First-principles data

At the GW (G₀W₀@PBE) level, KLiH₂O₂ (C2) shows a computed band gap of 5.70 eV.
At the PBE+D3(BJ) level, Te-I (at 2 GPa) shows a lowest optical phonon at the zone centre (negative if imaginary) of 80.49 cm⁻¹.
According to DFT-PBE, MgZnSe2 (P63mc) (+3.6% biaxial strain in the (0001) plane, other dimensions held) has a mean distance to the nearest neighbour of 2.562 Å, a shortest distance from Zn to its first shell of neighbours of 2.515 Å and a longest distance from Zn to its first shell of neighbours of 2.601 Å.
At the DFT-PBE level, Co₁₁Pd₃ (P3m1) (under biaxial strain of +2.4% in the (0001) plane) shows a density of states within about 0.4 eV of the Fermi level of 0.987 states/eV per atom, a spin polarisation near the Fermi level of -63.21 % and a largest spin moment on one atom of 1.791 μB.
As measured, unstrained MgSnN2 (alloy, Fm-3m) has a band gap of 2.3 eV. According to HSE03, MgSnN₂ (P3m1) (under biaxial strain of -1% in the (0001) plane) has a computed band gap of 0.51 eV.
At the PET-OMat-S+D3(BJ) (machine-learned potential) level, HgSnS₃ (R-3) shows a bulk modulus of 46 GPa.
According to PBE+U, BaCr2F8 (I422) has a net magnetic moment of 0.55 μB per atom.
At the rev-vdW-DF2 level, WMoSeTe3 (P3m1) (-2.25% biaxial strain in the (0001) plane, other dimensions held) shows an energy relative to the unstrained cell of 14.15 meV/atom and a mean in-plane stress, positive in tension of -4.301 GPa.
At the HSE06@PBE level, InGaAl2S6 (R3) shows a computed band gap of 2.10 eV.
According to optB88-vdW, rock-salt CaS (Fm-3m) (-1.5% biaxial strain in the (001) plane) (remark: doubtful) has a mean electron effective mass of 0.42 electron masses.
At the DFT-PBEsol level, MgCdSn₂O₆ (R3) (under biaxial strain of +2% in the (0001) plane) shows a lattice constant a of 5.505 Å, a lattice constant c of 14.18 Å, a density of 6.293 g/cm³, a mean distance to the nearest neighbour of 2.092 Å, a shortest distance from Mg to its first shell of neighbours of 2.107 Å and a longest distance from Mg to its first shell of neighbours of 2.218 Å.
In experiments on S (orthorhombic, Fddd) at ambient pressure, the band gap is 2.6 eV. At the SCAN level, S (P3₂21) (at 3 GPa) shows a computed band gap of 1.50 eV.
At the DFT-PBEsol level, Pt₃PdGeSi₃ (Pm) (under biaxial strain of -1.5% in the (100) plane) shows a volume of 14.9 Å³ per atom.
According to DFT-PBE, Pb₂BiTaO₆ (I4/m) has a volume of 15.4 Å³ per atom.
At the DFT-PBE level, cubic Hf3N4 (I-43d) (+1% biaxial strain in the (111) plane) shows a mean electron effective mass of 0.39 electron masses.
Measurements on unstrained CdSe (wurtzite, P63mc) find an electron mass of 0.13 m_e (300 K). At the DFT-r2SCAN level, hexagonal CdSe (under biaxial strain of -2.4% in the (0001) plane) shows a mean electron effective mass of 0.10 electron masses.
According to optB88-vdW, MoReTe₄ (C2/m) has a density of states within about 0.4 eV of the Fermi level of 0.388 states/eV per atom.
According to DFT-r2SCAN, Ag₃VO₄ (C2/c) (under biaxial strain of +1.5% in the (001) plane) (remark: doubtful) has a mean electron effective mass of 1.71 electron masses.
At the PBE0@PBE level, Hg₂ZnTe₃ (C2) (under biaxial strain of +1% in the (001) plane) shows a computed smallest direct gap of 1.968 eV.
According to LAK, Ge₄WPbO₈ (P2/m) (in the unit cell of Ge₄WSnO₈) has a density of states within about 0.4 eV of the Fermi level of 0.222 states/eV per atom.
According to DFT-r2SCAN, MnNi₃ (P-6m2) (remark: doubtful) has a formation energy of 0.04 eV per atom.
At the DFT-PBEsol level, MnFePdNi5 (P4/mmm) shows a formation energy of -0.07 eV per atom.
According to MACE-MPA-0 (machine-learned potential), Sn₄SiGe₃N₈ (P1) has a volume of 16.5 Å³ per atom.
According to DFT-PBE, Nb₃NiZn (I4mm) has a computed band gap of 0.00 eV.
According to DFT-PBEsol, Ge₃SiO₈ (P2/m) (under biaxial strain of +2.4% in the (010) plane) has a volume of 9.4 Å³ per atom.
According to DFT-PBEsol, Pb₄C₃Ge (P-4m2) ((001) in-plane biaxial strain of +3%, no out-of-plane cell relaxation) has a mean distance to the nearest neighbour of 2.411 Å, a shortest distance from Ge to its first shell of neighbours of 2.764 Å and a longest distance from Ge to its first shell of neighbours of 2.764 Å.
At the PET-MAD-S 1.6 (machine-learned potential) level, SrZrPt₂Bi₂ (R3m) (under biaxial strain of +1.5% in the (0001) plane) shows a volume of 26.5 Å³ per atom.
At the SevenNet-0 (machine-learned potential) level, IrPtNi₂Si₄ (Pm) shows a lowest optical phonon at the zone centre (negative if imaginary) of 74.91 cm⁻¹.
According to DFT-PBE, Sc₅Al₃N₈ (P2/m) (Pm ordered phase, 54% dissimilar pairs) has a formation energy of -1.52 eV per atom.
At the rVV10 level, GaB₃N₂P₂ (Pmm2) shows a lattice constant a of 3.076 Å, a lattice constant b of 6.763 Å, a lattice constant c of 5.375 Å, a density of 2.853 g/cm³ and a mean distance to the nearest neighbour of 1.621 Å.
According to DFT-PBEsol, Cd7Si (P4/mmm) (+1% uniaxial strain along [001]) (remark: doubtful: the k-mesh, or the interpolation on it, may be too coarse) has an energy relative to the unstrained cell of 0.301 meV/atom.
In experiments on CdF2 (Fm-3m), the band gap is 8.0 eV (approximate). According to LDA+U, cubic CdF₂ has a computed band gap of 2.94 eV.